First-principles data

- CrPt6Au (P4/mmm): r²SCAN lattice constant a 3.929 Å, lattice constant c 7.917 Å
- AlGa6Mg (P4/mmm): r²SCAN lattice constant a 4.212 Å, lattice constant c 7.894 Å
- CuAl2O4 (Fd-3m): r²SCAN lattice constant a 8.071 Å [experimental value: a = 8.08 Å (powder X-ray diffraction at room temperature)]
- SiS2 (silicon disulfide), (010)-cut slab, roughly 12 angstroms thick: GGA-PBEsol lattice constant a 5.732 Å, lattice constant b 5.828 Å, mean distance to the nearest neighbour 2.088 Å, height between the outermost atoms 10.76 Å